First-principles data

crystal	space group	case	method	volume per atom [Å³/atom]	experiment
Pt2Si	Pnma	-	MACE-MPA-0 (machine-learned potential)	15.0	Pt2Si (I4/mmm): volume = 15.49 Å³/atom (diffraction)
orthorhombic Ta1 Ti1	Cmmm	uniaxial strain ∥ [100]: +1.5%	MACE-MPA-0 (machine-learned potential)	17.6	-
hexagonal Ge1 Pd1 Ti1	P-62m	-	SevenNet-0 (machine-learned potential)	16.0	volume = 15.52 Å³/atom (293 K, diffraction)
Cs2AgAsBr6	Fm-3m	-	PBEsol	31.5	-
trigonal As2 Ga3 Sb1	P3m1	-	PBE+D4	24.9	-
MnS	I-4m2	-1% biaxial strain in the (001) plane	PBEsol	19.2	unstrained MnS (F-43m): volume = 21.95 Å³/atom (diffraction)
Ta	Im-3m	-	optB86b-vdW	17.9	volume = 18.06 Å³/atom (diffraction)
hexagonal As2 Co2 Ir1 Ni1	P-62m	-	MACE-MPA-0 (machine-learned potential)	13.3	-
wurtz-stannite Li2CdGeS4	-	-	r²SCAN	21.3	volume = 21.10 Å³/atom (296 K, diffraction)
cubic Ag1 Eu1 Hf1 O6 W1	F-43m	-	PBEsol	12.7	-
hexagonal Mn1 Te1	P63/mmc	2 GPa	PBEsol	20.5	Mn1 Te1 (P63/mmc) at ambient pressure: volume = 24.89 Å³/atom (diffraction)
tetragonal ordered Hf0.5Zr0.5O2	P-4m2	-	LDA	10.7	-